formula	space group	case	method	remark	result	measured
HfTiS4	P-4m2	-	rSCAN	-	calculated energy band gap 0.49 eV	-
BiI	Pm-3m	-	LDA	doubtful	electronic density of states near the Fermi level (within about 0.2 eV) 0.813 states/eV per atom	-
Mg2CdZnO4	P4/mmm	-	PBEsol	-	mean atomic volume 10.7 Å³/atom	-
CeCu₂Ge₂	I4/mmm	-	r2SCAN	doubtful	electronic density of states near the Fermi level (within about 0.2 eV) 0.339 states/eV per atom; spin polarization ratio near the Fermi energy 29.56 %	-
chalcopyrite CuGaSe₂	-	-0.8% (001) biaxial strain	PBEsol	-	ΔE vs. the undeformed cell 0.778 meV atom⁻¹; average in-plane stress (σ_xx + σ_yy)/2 (tensile > 0) -0.692 GPa	-
BaAu₂PbO₄	C2/m	-	MACE-MPA-0 (machine-learned potential)	-	mean atomic volume 20.1 Å³/atom	-
Si₇C₃	R3m	-1.5% (0001) biaxial strain	BLYP	-	electronic density of states near the Fermi level (within about 0.2 eV) 0.161 states/eV per atom; average in-plane stress (σ_xx + σ_yy)/2 (tensile > 0) -3.282 GPa	-
Cu₂O	Pn-3m	uniaxial strain ε = -1.5% along [111]	rigid-ion Morse (force field)	-	lowest optical phonon frequency at Γ (imaginary shown as negative) -41.97 cm^-1	-
VHfS₂Se₂	-	free-standing 2D crystal	LDA	-	electronic density of states near the Fermi level (within about 0.2 eV) 0.583 states/eV per atom; spin polarization ratio near the Fermi energy 74.06 %; highest spin moment of any atom 1.017 Bohr magnetons	-
ScAl₃O₆	R3	-	MACE-MPA-0+D3(BJ) (machine-learned potential)	-	bulk modulus 212 GPa	-
Hf2ZrNb2N5	R3m	-	PET-OMat-S (machine-learned potential)	-	formation energy -1.49 eV/atom	-
FeCoNiAl	P4mm	shear strain of +3% between the [100] and [001] directions	PBEsol	-	net magnetization 1.09 μ_B/atom	-
NbSe₂F	P4/mmm	-	LDA	-	electronic density of states near the Fermi level (within about 0.2 eV) 0.377 states/eV per atom; mean Fermi speed 5.982 10⁵ m/s; ΔE relative to Amm2 -61.85 meV atom⁻¹	-
Zr₃TaS₈	P2/m	-	r²SCAN+D3(BJ)	-	mean atomic volume 21.7 Å³/atom	-
BiSb	R3m	-	MACE-MPA-0 (machine-learned potential)	-	mean atomic volume 34.8 Å³/atom	-
YTaO₄	P-4m2	-	PBEsol	-	formation energy -3.17 eV/atom	YTaO4 (M' monoclinic, P2/c): formation enthalpy -2067 kJ/mol (powder, 298 K, oxide melt solution calorimetry with literature oxide enthalpies)
ZrMoS₄	P2/m	-	LDA	-	electronic density of states near the Fermi level (within about 0.2 eV) 0.606 states/eV per atom	-
Y2CoAgBi2	R3m	+1% biaxial strain in the (0001) plane	PBEsol	-	lattice parameter a 4.691 Å; c-axis length 22.52 Å; D_calc 8.854 g cm⁻³; average nearest-neighbour interatomic distance 2.744 Å; minimum distance from Ag to its nearest neighbors 2.918 Å; first-shell Ag bond distance (max.) 2.970 Å	-
NaLiS₂	P3m1	+1.5% (0001) biaxial strain	PET-OMat-S (machine-learned potential)	-	ΔE vs. the undeformed cell 1.985 meV atom⁻¹; average in-plane stress (σ_xx + σ_yy)/2 (tensile > 0) 1.029 GPa	-
Sb₂SeTe₂	Cm	-	PBE+D3(BJ)	doubtful: the gap is so narrow that the bands may be crossed or inverted	calculated minimum direct band gap 0.048 eV	Sb2SeTe2 (alloy, R-3m): band gap 0.24 eV (300 K, infrared transmission)
Pb₂BiTaO₆	Pmna	-	PBEsol	-	mean atomic volume 15.0 Å³/atom	-
InScAsCl	R3m	pressurized to 2 GPa	LDA	-	calculated minimum direct band gap 1.405 eV	-
BaSrRu2O6	Imm2	-1% biaxial strain in the (001) plane	r2SCAN	-	net magnetization 0.40 μ_B/atom	-
BaCd₂Sb₂	P-3m1	-	vdW-DF	-	electronic density of states near the Fermi level (within about 0.2 eV) 0.069 states/eV per atom; G_Hill 15.35 GPa; E_VRH 39.84 GPa; elastic modulus C11 59.22 GPa; elastic modulus C12 20.72 GPa; elastic modulus C13 20.82 GPa	-